compound, symmetry, case, theory, remark, computed E_g [eV], expt.
Ni2Se3, No. 148, -, PBEsol+DMFT, -, 0.00, -
BaCu2O2, I41/amd, +2% uniaxial strain along [001], hybrid DFT (HSE06), -, 2.89, -
Mg2Sc2Co, No. 139, at 4 GPa, DFT (LDA), -, 0.00, -
TaNb2Si6, No. 21, -, DFT (PBEsol), -, 0.00, -
Ga2B2As3Sb, No. 156, +2% biaxial strain in the (10-10) plane, TM, -, 0.00, -
alpha-SrSiO3, -, -, DFT (LDA), -, 4.61, -
LaAlH6, No. 166, -, DFT (PBEsol), doubtful: the gap is so narrow that the bands may be crossed or inverted, 0.13, -
Sr2ScO3F, P4/nmm, -, hybrid DFT (HSE06), -, 5.22, "Sr2ScO3F (K2MgF4-type layered perovskite, I4/mmm): band gap 5.38 eV (powder, diffuse reflectance spectroscopy)"
Na4CdAs2, No. 166, -, GW (G0W0 from r2SCAN), -, 1.42, -
Ba2TiGeO6, P4/mmm, on the lattice of Ba2ZrGeO6, hybrid DFT (HSE06), -, 2.84, -
Ba2AgSbO6, No. 87, +1.2% uniaxial strain along [001], DFT (PBEsol), -, 0.92, -
ZnSiO3, No. 155, -, GW (G0W0 from PBE), -, 5.51, -